Q: What does r²SCAN give for Ti₂ZnSn (No. 123)?
A: The volumetric mass density is 6.749 g cm⁻³, the mean nearest-neighbour distance is 2.800 angstrom, the cell parameter a is 2.934 angstrom, the length of lattice vector c is 8.000 angstrom and the mean Sn-site bond distance (CN = 12) is 2.987 angstrom.

Task: estimate the GGA-PBEsol result for Ba₂ScAsS₆ (No. 225).
Answer: bulk modulus B 60 GPa

Task: estimate the GGA-PBEsol result for Na₂ScAsS₄ (No. 10) (cell parameters taken from Na₂ScSbS₄).
Answer: softest optical mode frequency at q = 0 (negative if unstable) -82.68 cm^-1, relative permittivity ε_r (electronic contribution, averaged over directions) 8.338 and isotropically averaged refractive index n(λ → ∞) 2.888

Task: estimate the OFR2 result for Li₂In (No. 139).
Answer: ΔH_f -0.3 eV atom⁻¹

Task: estimate the HSE06 result for calcium pyroantimonate (No. 12).
Answer: calculated VBM–CBM gap 4.4 eV
Experiment gives Ca2Sb2O7 (weberite, Imma) a band gap of 3.9 eV.

Task: estimate the GGA-PBEsol result for BaSr₈As₆ (No. 148).
Answer: θ_D^el 204.3 K

Q: What does HSE06 give for ordered Hg₀.₅Zn₀.₅S (No. 33) ((001) plane strained biaxially by +1%)?
A: The calculated lowest direct band-gap energy E_dir is 1.705 eV, the strain energy is 1.730 meV atom⁻¹ and the average in-plane normal stress (+ tensile, − compressive) is 1.211 GPa.

Q: What does HSE06 give for LuTi₂InC (No. 123) (cell parameters taken from ScTi₂InC)?
A: The near-Fermi-level density of states (DOS, window half-width ≈ 0.2 eV) is 0.454 states/eV per atom.

Q: What does GGA-PBEsol give for CsLiSe (No. 129)?
A: The static k value is 9.

Q: What does HSE06 give for Pb₄Cd₂S₃Se₃ (No. 12) (uniaxial [010] strain of +1.5%)?
A: The cell parameter a is 7.260 angstrom, the cell length b is 12.70 angstrom, the length of lattice vector c is 7.263 angstrom, the volumetric mass density is 7.376 g cm⁻³, the mean nearest-neighbour distance is 2.842 angstrom and the minimum first-shell distance around Pb is 2.911 angstrom.

Q: What does rSCAN give for Ag2Ga2STe3 (C2) (at 4.5 GPa)?
A: The calculated VBM–CBM gap is 1.2 eV.

Q: What does HSE06 give for θ-manganese mononitride (uniaxial [110] strain of -3%)?
A: The near-Fermi-level density of states (DOS, window half-width ≈ 0.4 eV) is 0.199 states/eV per atom, the largest atomic spin magnetic moment is 3.703 Bohr magnetons, the strain energy is 7.099 meV atom⁻¹ and the axial stress under uniaxial loading (tensile positive) is -6.181 GPa.
Experimentally, unstrained MnN (theta-MnN, tetragonally distorted NaCl type, I4/mmm) has an ordered moment of 3.3 μB (for Mn, 300 K, neutron powder diffraction).

Q: What does GGA-PBEsol give for Mg₂CdZnTe₄ (No. 115) ((110) plane strained biaxially by +3%)?
A: The calculated lowest direct band-gap energy E_dir is 1.262 eV.

Task: estimate the r²SCAN result for BAl₄Sb₅ (No. 82).
Answer: ΔH_f -0.1 eV atom⁻¹

Q: What does r²SCAN give for CdZn3Se4 (R3m) (at 3 GPa)?
A: The mean atomic volume is 23 Å³ per atom.

Task: estimate the rVV10 result for ZrMoS4 (Pm) (+3% biaxial strain in the (001) plane, other dimensions held).
Answer: softest optical mode frequency at q = 0 (negative if unstable) 96.06 cm^-1